Calculated properties

Q: What does PBE0 give for Mn5O8 (C2/m)?
A: The maximum local magnetic moment is 4.13 μ_B, the Js is 0.00 T and the E(lowest non-FM order) − E(FM) is -18 meV per magnetic atom.
When it is measured, the ordered moment is 2.4 μB (for Mn, 9 K, neutron powder diffraction).

Task: estimate the r2SCAN result for the (0 2 1) surface plane of ZnMn2N (Cmcm).
Answer: workfunction 3.8 eV